DFT results

- Sc4CSe3 (space group Cmmm), neutral V_C, 32-atom cell, from the pure elements: SOGGA (remark: doubtful: it includes the strain energy of another functional's geometry) ΔE_f 1.42 eV
- NiZn2Al6 (space group P-62m), (10-10) surface, 11.9 Å film: r²SCAN+rVV10 vacuum work function 4.54 eV
- La2SnSe5 (space group Pbam), (100) surface, 8.1 Å film: HISS+SOC computed lowest direct band-gap energy E_dir 1.235 eV
- MgCd5Te6 (space group Cm): BLYP computed E_g 0.96 eV
- Ti4O5 (space group I4/m): HSE03 D(E) averaged from about 0.4 eV below to about 0.4 eV above E_F 0.349 states/eV per atom
- Y4RuCu2Zn (space group R-3m), Fe_Cu, 1 in 8: HSE06 substitutional energy 1.84 eV
- HoMn2Si2 (space group I4/mmm): HSE06 D(E) averaged from about 0.2 eV below to about 0.2 eV above E_F 0.449 states/eV per atom, spin polarisation of the electronic states near the Fermi level -20.92 %, largest atomic spin magnetic moment 3.938 Bohr magnetons
- Gd3Pd3CdSn2 (space group Amm2): GGA-PBEsol net spin moment 2.38 μ_B/atom
- SrBeSbH (space group P3m1), (11-20)-oriented surface, 8.4 Å film: r²SCAN E_vac − E_CBM 2.94 eV
- Pt2S3Se (space group C2/m), nanosheet, 1 layer: SevenNet-0+D3(BJ) (machine-learned potential) energy of cleavage 0.64 J/m^2
- Ca3Pt6B2Si (space group C2/m), neutral V_Ca (16-fold site), 36-atom cell, from the pure elements: MACE-MPA-0 (machine-learned potential) ΔE_f 1.74 eV
- Ca2Rh2SiGeN2 (space group P2_1/m): HSE06 volume 16.1 Å^3/atom
- Sr2Zn4GaSn3 (space group P-4m2), neutral V_Zn (site 3 of 3), 30-atom cell: HSE06 D(E) averaged from about 0.4 eV below to about 0.4 eV above E_F 0.258 states/eV per atom
- HfCl2Br2 (space group P2/c), Se_Br, 1 in 12: r²SCAN total magnetic moment per cell 1 Bohr magnetons, largest atomic spin magnetic moment 0.573 Bohr magnetons
- Ta8Nb3 (space group C2/m), (001)-oriented surface, 10.9 Å film: HISS vacuum work function 3.76 eV
- 4H-SnS2 (space group P63mc), As substituting for Sn, 1 in 8: HSE06 (remark: doubtful) computed maximum gap around the Fermi energy 0.467 eV, total magnetic moment per cell 0.500 Bohr magnetons, largest atomic spin magnetic moment 0.058 Bohr magnetons; vs experimental value: undoped SnS2 (4-layer polytype, P63mc): band gap = 2.22 eV (optical absorption)
- GdPt2In, (10-10) thin film, about 8 Å thick: HSE06 computed E_g 0.00 eV
- HfTi3C2N2 (space group R3m), (11-20) surface, 4.6 Å film: GGA-PBEsol computed E_g 0.00 eV
- Na5GaGe2 (space group P2_1/m), (001)-oriented surface, 8.1 Å film: WC E_vac − E_CBM 1.91 eV
- Na2CuCl3 (space group I4/mmm): r²SCAN Voigt–Reuss–Hill shear modulus 16.40 GPa, Young's modulus E in the Hill approximation 42.55 GPa, Voigt-Reuss-Hill Poisson ratio ν_VRH 0.297, longitudinal acoustic velocity (polycrystalline average) 4.355 km s⁻¹, shear sound speed (polycrystalline) 2.338 km s⁻¹, elastic Debye temperature θ_D 286.8 K
- ScAsTe (space group P4/nmm), (100)-oriented surface, 9.7 Å film: LDA vacuum work function 4.84 eV
- hafnia (HfO2) (space group C2/m), (100)-oriented surface, 5.2 Å film: r²SCAN E_vac − E_CBM 2.83 eV; vs experimental value: HfO2 (phase not stated): electron affinity = 2.7 eV
- AuCu2Sn4 (space group R-3m), (10-11)-oriented surface, 11.2 Å film: HSEsol D(E) averaged from about 0.2 eV below to about 0.2 eV above E_F 0.343 states/eV per atom
- Cr6Rh5Pt (space group Immm), (001) surface, 5.6 Å film: GGA-PBEsol (remark: doubtful) mean nearest-neighbour (NN) spacing 2.572 angstrom, extent of the slab's atomic coordinates along the surface normal 3.773 angstrom, shortest interatomic distance 2.545 angstrom